| compound | space group | functional | V/N [Å3/atom] | observed |
|---|---|---|---|---|
| La2Cu2In3 | C2/m | DFT-r2SCAN | 23.7 | - |
| Ni3Al2 | Fdd2 | DFT-r2SCAN | 11.5 | - |
| Nb3MnIr4 | Pmma | DFT-r2SCAN | 15.4 | - |
| C14H12ClNO3S | P-1 | r²SCAN+rVV10 | 10.2 | - |
| Y6NiPt | Pmc2_1 | DFT-r2SCAN | 27.4 | - |
| arsenic triiodide | P-31m | r²SCAN+rVV10 | 37.3 | AsI3 (R-3): volume = 40.19 Å³/atom (diffraction) |
| Na4MnCl6F | I-4m2 | r²SCAN+U+rVV10 | 24.3 | - |
| Sc3Pd12Bi | P4/mmm | DFT-r2SCAN | 16.1 | - |
| Ta3V8Mo | P3m1 | DFT-r2SCAN | 14.7 | - |
| YAg2CuF8 | P-1 | r²SCAN+U | 13.5 | - |
| manganese(II) fluorosulfate | P-3 | r²SCAN+U+rVV10 | 13.7 | - |
| Sr2SnS5 | P2_12_12 | DFT-r2SCAN | 23.8 | - |
| AmS2Cl2 | C2/m | r²SCAN+rVV10 | 26.6 | - |
| Cs3HoNb2O8 | P-3m1 | DFT-r2SCAN | 20.4 | - |
| Sc2Ti4Si3N3 | C2/c | DFT-r2SCAN | 13.1 | - |
| Pt3V2S8 | Pbam | DFT-r2SCAN | 19.2 | - |
| MnFe2Pt | I4/mmm | DFT-r2SCAN | 13.3 | - |
| Sc2TiZnC | P4/mmm | DFT-r2SCAN | 16.8 | - |
| CsRbIrF6 | P312 | DFT-r2SCAN | 23.1 | - |
| PrSc(BO3)2 | R-3 | DFT-r2SCAN | 11.7 | - |
| Ag3TeI | R3 | r²SCAN+rVV10 | 26.2 | - |
| Ni3Pd3Pt | R-3 | DFT-r2SCAN | 13.3 | - |
| C10H6Br6HgN2 | C2/m | r²SCAN+rVV10 | 16.0 | - |
| Ca2MnRuO6 | C2/m | r²SCAN+U | 11.3 | - |
| RbHoSeS | R3m | r²SCAN+rVV10 | 28.1 | - |
| La4Co2Cd3 | P2/m | DFT-r2SCAN | 26.2 | - |
| Ta2Nb3Au | P4/mmm | DFT-r2SCAN | 17.9 | - |
| silica | P6_522 | DFT-r2SCAN | 18.0 | SiO2 (P3121): volume = 12.58 Å³/atom (diffraction) |
| ScZr2Rh | I4/mmm | DFT-r2SCAN | 20.2 | - |
| B2 ErZn | Pm-3m | DFT-r2SCAN | 21.6 | - |
| K2ScHCl6 | C2/m | r²SCAN+rVV10 | 24.8 | - |
| Hf5Zr5Ga6 | Amm2 | DFT-r2SCAN | 20.0 | - |